DFT results

With LDA, we obtain for N2 Sb1 U2 (I4/mmm) a net moment of 0.60 μB/atom. With r²SCAN, we obtain for a substitutional magnesium impurity at the indium site in In1 La1 Ni1 (P31m) (1 of 9 replaced) a substitution energy of 0.77 eV. Calculations on the (101) face of Al1 Au8 (I4/mmm) (3.6 Å slab) with LDA (remark: doubtful) yield a density of states within about 0.2 eV of the Fermi level of 0.446 states/eV per atom. Calculations on a neutral titanium vacancy defect in C49-TiSi2 (in the titanium-rich limit, using a cell of 30 atoms) with PET-OMAD-S (machine-learned potential) yield a defect formation energy of 2.95 eV. With r2SCAN+SOC, we obtain for the (010) face of Hf3 P1 Te3 (P21/m) (3.8 Å slab) a density of states within about 0.2 eV of the Fermi level of 0.566 states/eV per atom. Calculations on neutral titanium on the chromium site in Cr2 O4 Ti1 (C2/c) (supercell size: 28 atoms) with vdW-DF-cx yield a net spin moment of the cell of 2.066 μB and a largest spin moment on one atom of 3.356 μB. Calculations on a substitutional silicon impurity at the gallium site (4-fold site) in Ga2 Rh2 Sr1 (Cmme) (1 of 12 replaced) with v2-sregTM yield a density of states within about 0.4 eV of the Fermi level of 0.419 states/eV per atom. With HSE06, we obtain for Sb substituting for Ge (site 1 of 2) in BeCdGe2As4 (I-4) (1 in 10) a theoretical widest gap near the Fermi level of 0.639 eV and a theoretical gap between filled and empty levels of 0.000 eV. Calculations on a sheet of Sc2Se3 (P-3m1) (3 layers) with PET-OMAD-S+D3(BJ) (machine-learned potential) yield a cleavage energy of 0.60 J/m2. With r²SCAN, we obtain for Hf substituting for K in KNbO3 (Pm) (1 in 6) (remark: doubtful: the moment doesn't fit the electron count, so bands are partly filled on this k-mesh) a net spin moment of the cell of 0.672 μB and a largest spin moment on one atom of 0.072 μB. With optPBE-vdW, we obtain for Sn2GeSe4 (C2/m) an energy of formation of -0.31 eV/atom. With PBEsol, we obtain for a substitutional silver impurity at the copper site in Bi4 Cu1 Ni2 (P21/m) (1 of 4 replaced) a density of states within about 0.4 eV of the Fermi level of 0.405 states/eV per atom. Calculations on the (100) face of Fe1 Ni3 (P4/nmm) (4.9 Å slab) with r2SCAN+rVV10 (remark: doubtful: it includes the strain energy of another functional's geometry) yield a surface energy of 2.86 J/m2. Calculations on the (001) face of Ru1 Ta6 W5 (Immm) (13.6 Å slab) with PBEsol yield a work function of 4.81 eV. With vdW-DF2, we obtain for C substituting for O (4-fold site) in bridgmanite (MgSiO3) (Pnma) (1 in 24) (remark: doubtful: it includes the strain energy of another functional's geometry) a substitution energy of 8.33 eV. Calculations on the (110) face of Co1 Ga2 Ir1 (P4/mmm) (8.3 Å slab) with PET-OMat-S (machine-learned potential) yield a surface energy of 1.23 J/m2. Calculations on Pb1 S1 (P21/m) with r²SCAN yield a volume of 30.3 Å³/atom. In experiments on Pb1 S1 (Fm-3m), the volume is 25.91 Å³/atom (150 K, diffraction). With HSE06, we obtain for the (110) face of Al3 Sc5 (P4/mmm) (8.8 Å slab) a theoretical band gap of 0.00 eV. Calculations on a substitutional oxygen impurity at the phosphorus site (next to 3 Al and 1 In) in Al3 As2 In1 P2 (Cm) (1 of 8 replaced) with LDA (remark: doubtful: the moment doesn't fit the electron count, so bands are partly filled on this k-mesh) yield a net spin moment of the cell of 0.747 μB and a largest spin moment on one atom of 0.369 μB. Calculations on Nb1 Ta2 W4 (Cm) with PBEsol yield a density of states within about 0.4 eV of the Fermi level of 0.642 states/eV per atom. Calculations on the (110) face of Co2 Ta1 Ti1 (P4/mmm) (8.0 Å slab) with r²SCAN yield a work function of 4.36 eV. With PBEsol, we obtain for the (110) face of elpasolite Rb2NaNiF6 (5.9 Å slab) an electron affinity of 4.98 eV. Calculations on neutral zirconium on the magnesium site in Ag1 Au1 Mg1 Zr1 (F-43m) (32-atom supercell, referenced to the pure elements) with r²SCAN yield a defect formation energy of 1.10 eV. With HSE12, we obtain for the (100) face of O3 Se1 Sr1 (P21/m) (16.9 Å slab) an ionization energy of 6.21 eV. With PBEsol, we obtain for a substitutional selenium impurity at the sulfur site in NiAs-type TiS (Se doping level: 12.5%) a density of states within about 0.4 eV of the Fermi level of 0.568 states/eV per atom. Calculations on neutral interstitial silicon in Ba3 Ga4 Si2 (C2/m) (27-atom supercell, referenced to the pure elements) with HSE06 (remark: doubtful: it includes the strain energy of another functional's geometry) yield a defect formation energy of 1.27 eV. With EAM (force field), we obtain for Co4 Ta1 W1 (P-3m1) an elastic constant C44 of 55.49 GPa, a Poisson's ratio (Hill average) of 0.350, a longitudinal speed of sound in a polycrystal of 4.822 km/s, a transverse speed of sound in a polycrystal of 2.317 km/s and an elastic Debye temperature of 330.6 K. Calculations on Ag2 Rh1 Zn5 (I4/mmm) with N12 (remark: doubtful: it includes the strain energy of another functional's geometry) yield an energy of formation of -0.19 eV/atom. With optB88-vdW, we obtain for the (010) face of Ge1 Se1 (Imm2) (15.8 Å slab) an ionization energy of 5.30 eV. Experimentally, Ge1 Se1 (orthorhombic (GeS-type, Pnma)) has an ionisation energy of 5.47 eV (photoemission). Calculations on a neutral Pt vacancy in PtAu7 (Fm-3m) (32-atom cell) with r2SCAN+SOC yield a density of states within about 0.4 eV of the Fermi level of 0.312 states/eV per atom. With vdW-DF2, we obtain for Ba1 Cu1 Sb1 Sr1 (F-43m) a theoretical band gap of 0.57 eV. Calculations on Al1 As2 Ga4 In1 N4 (P1) with PET-MAD-S 1.6 (machine-learned potential) yield a volume of 14.8 Å³/atom.